LDA predicts that ZnCuPt (I4mm, No. 107) has a formation energy per atom of -0.30 eV atom⁻¹.

PET-OMat-S (machine-learned potential) gives hexagonal Mn3Ge (P63/mmc) a lowest q = 0 optical phonon frequency ν<sub>opt</sub> (minus sign if imaginary) of 104.5 cm⁻¹.

MACE-MPA-0+D3(BJ) (machine-learned potential) predicts that CaMgY4O8 (Amm2) has a formation energy per atom of -3.43 eV atom⁻¹.

r²SCAN+D3(BJ) gives AsNO (P3<sub>2</sub>, No. 145) a one-third of the trace of the high-frequency dielectric tensor of 4.137, a long-wavelength refractive index n<sub>∞</sub> averaged over polarisation directions of 2.034 and a birefringence (n<sub>e</sub> − n<sub>o</sub>) of 0.063.

PBEsol predicts that AlInTiSc (I4/mmm, No. 139) has a formation energy per atom of -0.36 eV atom⁻¹.

PBEsol predicts that TiSiC<sub>2</sub> (P-4m2, No. 115) has an elastic stiffness c33 of 307.3 GPa, an elastic stiffness c44 of 64.96 GPa, a VRH Poisson's ratio of 0.332, a longitudinal wave speed c<sub>L</sub> in a polycrystal of 8.996 km/s, a transverse wave speed c<sub>T</sub> in a polycrystalline solid of 4.508 km/s and a θ<sub>D</sub> from elastic constants of 665.2 K.

r2SCAN predicts that LT-PtTiGe (biaxially strained by -1.5% in the (110) plane) has a ΔE vs. the undeformed cell of 7.406 meV/atom and a half-trace of the in-plane stress tensor (compression negative) of -4.632 GPa.

GFN1-xTB (tight binding) predicts that B<sub>2</sub>NP (P-4m2, No. 115) (remark: without LO-TO splitting) has a highest optical phonon frequency at Γ of 909 cm⁻¹.

r²SCANh gives Ge<sub>7</sub>STe<sub>6</sub> (R-3m, No. 166) a calculated smallest valence-to-conduction band gap at the same k-point of 0.413 eV.

HSE06 predicts that Cu3Ag (P-6m2) has a N(E) within ~0.2 eV of E<sub>F</sub> of 0.240 states/eV per atom, an average band velocity magnitude at E<sub>F</sub> of 12.90 10⁵ m/s, an arithmetic mean of the Voigt and Reuss shear moduli of 36.13 GPa, a VRH-averaged elastic modulus E of 97.74 GPa, an elastic stiffness c11 of 169.4 GPa and an elastic stiffness c12 of 97.82 GPa.

HSE06 predicts that InTa<sub>3</sub> (P4/mmm, No. 123) has a formation energy per atom of -0.02 eV atom⁻¹.

BEEF-vdW gives PtPdRhZr (Pmmm, No. 47) (remark: without LO-TO splitting) a highest optical phonon frequency at Γ of 194 cm⁻¹.

In the lab, GeS2 (orthorhombic, Fdd2) shows a density of 3.01 g/cm³ (298 K). r²SCAN+D3(BJ) predicts that CdI2-type GeS<sub>2</sub> has a mass per unit volume of 3.861 g cm⁻³, a mean distance to the closest neighbouring atom of 2.401 Å, a cell parameter a of 3.405 Å, a c lattice constant of 5.859 Å and a min. NN distance for Ge of 2.401 Å.

When unstrained WS2 (P63/mmc) is measured, the thermal conductivity is 53 W/(m K) (bilayer), the thermal conductivity is 124 W/(m K) (in the basal plane, 295 K) and the thermal conductivity is 2.9 W/(m K) (along c, 295 K, frequency-domain thermoreflectance). PET-OMat-S+D3(BJ) (machine-learned potential) predicts that 3R-WS<sub>2</sub> (R3m, No. 160) (uniaxial strain ∥ [11-20]: +1%) has an average lattice thermal conductivity at room temperature of 120.8 W/(m·K), a κ<sub>ph</sub>(300 K) perpendicular to the c axis of 179.9 W/(m·K), a c-axis phonon thermal conductivity κ<sub>ph</sub> at room temperature of 2.523 W/(m·K) and a lattice thermal conductivity (κ<sub>xx</sub> + κ<sub>yy</sub> + κ<sub>zz</sub>)/3 at room temperature with one isotope per element of 161.8 W/(m·K).

HISS gives Ga<sub>4</sub>NP<sub>2</sub>Sb (P3m1, No. 156) (uniaxial strain ∥ [1-100]: -2%) a N(E) within ~0.2 eV of E<sub>F</sub> of 0.055 states/eV per atom, a ΔE vs. the undeformed cell of 2.058 meV/atom and a uniaxial tensile stress (negative in compression) of -2.195 GPa.

SevenNet-0 (machine-learned potential) gives IrTlTe<sub>2</sub> (P-3m1, No. 164) an elastic stiffness c44 of 7.41 GPa, a VRH Poisson's ratio of 0.381, a longitudinal wave speed c<sub>L</sub> in a polycrystal of 2.250 km/s, a transverse wave speed c<sub>T</sub> in a polycrystalline solid of 0.988 km/s and a θ<sub>D</sub> from elastic constants of 108.8 K.

r2SCAN predicts that SnHgN<sub>2</sub> (I-42d, No. 122) (at the lattice parameters of CdSnN<sub>2</sub>) (remark: without LO-TO splitting) has a highest optical phonon frequency at Γ of 705 cm⁻¹.

PBEsol gives Cd4AsP7 (P2) a m<sub>e</sub>* of 0.28 m₀.

r2SCAN predicts that In<sub>2</sub>TlK<sub>3</sub>I<sub>6</sub> (Cm, No. 8) has a formation energy per atom of -1.24 eV atom⁻¹.

LDA gives AuAgS<sub>2</sub> (C2/m, No. 12) (under uniaxial strain of +2% in the [100] direction, other dimensions fixed) (remark: without LO-TO splitting) a highest optical phonon frequency at Γ of 319 cm⁻¹.

r2SCAN predicts that Be<sub>2</sub>FrBO<sub>3</sub>F<sub>2</sub> (R32, No. 155) has a cell parameter a of 4.464 Å, a c lattice constant of 22.03 Å, a mass per unit volume of 4.427 g cm⁻³ and a mean distance to the closest neighbouring atom of 1.629 Å.

DSH gives PbLi<sub>2</sub>GeSe<sub>2</sub>S<sub>2</sub> (Fmm2, No. 42) a calculated smallest valence-to-conduction band gap at the same k-point of 3.033 eV.

SCAN predicts that rhombohedral CuLaO<sub>3</sub> (biaxially strained by -1% in the (10-10) plane) has a N(E) within ~0.2 eV of E<sub>F</sub> of 0.254 states/eV per atom.

PBEsol predicts that WNiSe<sub>4</sub> (P2/c, No. 13) has an atomic volume of 18.5 Å³ per atom.

When unstrained HfO2 (monoclinic, P21/c) is measured, the band gap is 5.7 eV. PBEsol gives polar orthorhombic HfO<sub>2</sub> (Pca2<sub>1</sub>, No. 29) (biaxially strained by +2% in the (100) plane) a calculated energy band gap of 4.19 eV.

rSCAN gives ordered Sc<sub>0.75</sub>Al<sub>0.25</sub>N (Pm-3m, No. 221) (biaxially strained by +4.5% in the (001) plane) an atomic volume of 11.4 Å³ per atom.

As measured, unstrained CuInSSe (alloy, I-42d) has a band gap of 1.2 eV. B3PW91 predicts that CuInSSe (I212121) (-1.5% uniaxial strain along [001]) has a calculated energy band gap of 1.28 eV.

PBEsol gives YBiF<sub>6</sub> (Fm-3m, No. 225) a formation energy per atom of -3.23 eV atom⁻¹.

r2SCAN predicts that ordered NaHf<sub>0.5</sub>Zr<sub>1.5</sub>N<sub>3</sub> (Cm, No. 8) (remark: doubtful) has a harmonic mean of the directional hole effective masses of 0.505 m₀.

SevenNet-0 (machine-learned potential) gives BNbO4 (F-43m) a longitudinal wave speed c<sub>L</sub> in a polycrystal of 8.305 km/s, a transverse wave speed c<sub>T</sub> in a polycrystalline solid of 3.450 km/s and a θ<sub>D</sub> from elastic constants of 438.1 K.

PBEsol predicts that SnHf<sub>4</sub>C<sub>2</sub>Se (P-6m2, No. 187) has an intrinsic resistivity at 300 K of 21.5 μΩ·cm.

HSE06 predicts that Ag<sub>5</sub>Pd (Cmmm, No. 65) (remark: without LO-TO splitting) has a highest optical phonon frequency at Γ of 165 cm⁻¹.